{"compound": "Hf2GeSi3", "space_group": "C2", "method": "PBEsol", "volume per atom [Å3/atom]": 16.2}
{"compound": "L12 Fe3Pd", "method": "PBE", "volume per atom [Å3/atom]": 13.0, "expt.": "volume = 13.91 Å³/atom (diffraction)"}
{"compound": "CoNiSi4", "space_group": "R-3m", "system": "point defect Sn_{Si} (10-fold site), 1-in-16 replacement", "method": "PBE", "near-Fermi-level density of states (DOS, window half-width ≈ 0.4 eV) [states/eV per atom]": 0.199}
{"compound": "MgCd3ZnTe5", "space_group": "R3m", "method": "PBEsol", "wavenumber of the lowest-lying optical phonon at the Brillouin zone centre (negative if imaginary) [cm-1]": 19.80}
{"compound": "PtNiAl2", "space_group": "Pmmm", "system": "(110)-oriented surface, slab thickness = 8.5 Å", "method": "PBE", "work function Φ [eV]": 4.77}
{"compound": "rutile-type SiO2", "system": "point defect V_{Si}[0], 24-atom simulation cell", "method": "PBE", "remark": "doubtful: the moment doesn't fit the electron count, so bands are partly filled on this k-mesh", "total spin moment per cell [μB]": 3.123, "largest local magnetic moment (spin contribution) [μB]": 0.449}
{"compound": "YAuGe", "space_group": "P63mc", "system": "(11-20) surface, 8.9 Å film", "method": "PET-OMat-S (machine-learned potential)", "surface energy σ [J m⁻²]": 1.16}
{"compound": "Sn2PbS2Se", "space_group": "Cmcm", "method": "PBE", "E_f [eV/atom]": -0.46}
{"compound": "Sn2PbS3", "space_group": "P-3m1", "method": "PBEsol", "remark": "doubtful: it includes the strain energy of another functional's geometry", "E_f [eV/atom]": -0.58}
{"compound": "Ni2GeSi", "space_group": "P21/m", "system": "(010) surface, 6.8 Å film", "method": "PBEsol", "near-Fermi-level density of states (DOS, window half-width ≈ 0.2 eV) [states/eV per atom]": 0.431}
{"compound": "In2Al3P5", "space_group": "Imm2", "system": "(100) surface, 8.0 Å film", "method": "PBE", "remark": "doubtful: it includes the strain energy of another functional's geometry", "surface energy σ [J m⁻²]": 0.73}
{"compound": "PbCaO2", "space_group": "Pmma", "system": "(100) surface, 9.8 Å film", "method": "LAK", "electron affinity (EA) [eV]": 1.80}
{"compound": "Nb6BiSb", "space_group": "Pm-3", "method": "PBEsol", "near-Fermi-level density of states (DOS, window half-width ≈ 0.4 eV) [states/eV per atom]": 0.570}
{"compound": "vacancy-ordered double perovskite Cs2SnCl6", "space_group": "Fm-3m", "system": "(111)-oriented surface, slab thickness = 6.2 Å", "method": "HSE06@PBE", "electron affinity (EA) [eV]": 3.66}
{"compound": "CdZn3S4", "space_group": "P3m1", "system": "point defect P_{S} (site 3 of 4), 1-in-16 replacement", "method": "PBE", "remark": "doubtful: the moment doesn't fit the electron count, so bands are partly filled on this k-mesh", "total spin moment per cell [μB]": 0.779, "largest local magnetic moment (spin contribution) [μB]": 0.198}
{"compound": "Mn4Si3Ge", "space_group": "R3", "method": "AM05", "remark": "doubtful: it includes the strain energy of another functional's geometry", "E_f [eV/atom]": -0.49}